Task: estimate the MACE-MPA-0 (machine-learned potential) result for TaRuRhNi (Pmmm).
Answer: lowest zone-centre optic mode frequency (negative when imaginary) 107.6 cm^-1

Q: What does r2SCAN+D3(BJ)+SOC give for AlYSn2 (I4/mmm) (in the MgYSn2 lattice)?
A: The electronic DOS in a window of about ±0.2 eV centered on the Fermi energy is 0.390 states/eV per atom and the average v_F is 8.035 10⁵ m/s.

Q: What does GGA-PBEsol give for LiAgAl2Se3Te (P1)?
A: The static dielectric constant κ is 8.8.

Q: What does r²SCAN give for NaLiHgSiSe4 (I-4)?
A: The calculated E_g is 1.20 eV.

Task: estimate the GGA-PBEsol result for CdZnS2 (Pmc21).
Answer: calculated E_g 1.45 eV

Q: What does HISS give for BeZnB (F-43m)?
A: The calculated E_g is 0.00 eV.

Task: estimate the SCAN result for Zr2PdSb3 (P-4m2).
Answer: electronic DOS in a window of about ±0.2 eV centered on the Fermi energy 0.507 states/eV per atom

Q: What does r2SCAN0 give for ScBiSe3 (P2_1/m)?
A: The calculated E_g is 2.26 eV.

Q: What does HSE give for Pt5Au (P4/mmm) (external pressure of 5 GPa)?
A: The calculated E_g is 0.00 eV.

Task: estimate the GGA-PBEsol result for 4H-zinc sulfide (uniaxially strained by +0.8% along [0001]).
Answer: strain-induced change in total energy 0.423 meV per atom and applied uniaxial stress (σ > 0 for tension) 0.972 GPa

Q: What does MACE-MPA-0+D3(BJ) (machine-learned potential) give for CsRbNaIrCl6 (F-43m)?
A: The ΔE_f is -1.58 eV per atom.

Q: What does WC give for YScIn2N4 (I-4m2)?
A: The electron band mass is 0.18 mₑ.

Task: estimate the HSE03 result for CoIr3Sb4Te4 (R3).
Answer: calculated E_g 1.01 eV

Q: What does PET-OMAD-S (machine-learned potential) give for Zn3Al (I4/mmm)?
A: The lowest zone-centre optic mode frequency (negative when imaginary) is 107.7 cm^-1.

Q: What does HSE give for InGaAlN3 (Pmm2)?
A: The calculated E_g is 2.34 eV.

Q: What does vdW-DF3-opt2 give for InGaAl2Sb4 (P-4m2)?
A: The direction-averaged hole mass m_h (harmonic mean) is 0.061 mₑ.

Task: estimate the HSE03 result for HfAu4Si (Cmmm) (in the HfAu4Ga lattice).
Answer: calculated E_g 0.00 eV

Task: estimate the rev-vdW-DF2 result for InCu (P63/mmc).
Answer: ΔE_f 0.04 eV per atom

Task: estimate the GGA-PBEsol result for LuBiO3 (R-3) (at 2 GPa).
Answer: lowest zone-centre optic mode frequency (negative when imaginary) 102.1 cm^-1, average ε_∞ 5.698, long-wavelength refractive index n_∞ averaged over polarisation directions 2.387 and optical anisotropy Δn (n_e − n_o) -0.054

Task: estimate the r2SCAN+D3(BJ) result for AlPS4 (aluminum thiophosphate) (I-4) (remark: doubtful).
Answer: direction-averaged hole mass m_h (harmonic mean) 0.936 mₑ

Task: estimate the revTPSS result for Ga4NAs2P (P3m1).
Answer: electronic DOS in a window of about ±0.2 eV centered on the Fermi energy 0.069 states/eV per atom

Q: What does GGA-PBEsol give for MnP-type NiSi (Pnma) (-1% uniaxial strain along [001])?
A: The cell volume per atom is 11.8 A^3/atom.
In the lab, unstrained NiSi (Pnma) shows a volume of 12.15 Å³/atom (diffraction).

Task: estimate the GGA-PBEsol result for SrZrAs2O8 (C2/m) (external pressure of 8 GPa).
Answer: cell volume per atom 12.9 A^3/atom

Q: What does HSE give for FeAl2Si (P6_3/mmc)?
A: The C33 is 309.7 GPa, the C44 is 85.45 GPa, the Voigt-Reuss-Hill Poisson ratio ν_VRH is 0.305, the longitudinal acoustic velocity (polycrystalline average) is 7.780 km/s, the aggregate shear-wave velocity V_S is 4.119 km/s and the elastic-constant Debye temperature T_D is 584.0 K.